Calculated properties

compound, space group, system, method, volume [Å³/atom], expt.
La6As3P, Cm, -, BEEF-vdW, 33.4, -
Zn5HgS2Te4, P3m1, -, Stillinger-Weber (force field), 25.9, -
Mg2SnGeN4, Pmn21, -0.5% uniaxial strain along [100], r2SCAN meta-GGA, 12.7, -
BeCd3S4, P-43m, +1% biaxial strain in the (001) plane, r2SCAN meta-GGA, 22.3, -
Cd3HgSe3Te, Cm, -, r2SCAN meta-GGA, 30.5, -
AgCu2AsTe4, No. 121, "(001) biaxial strain, ε = +1.6%", PET-OMAD-S (machine-learned potential), 27.7, -
1T-NbTe2, -, uniaxial [1-100] strain of -1%, HSE06+D3(BJ), 23.9, unstrained NbTe2 (C2/m): volume 26.20 Å³/atom (diffraction)
Ra2AsI, No. 166, -, DFT (PBEsol), 43.9, -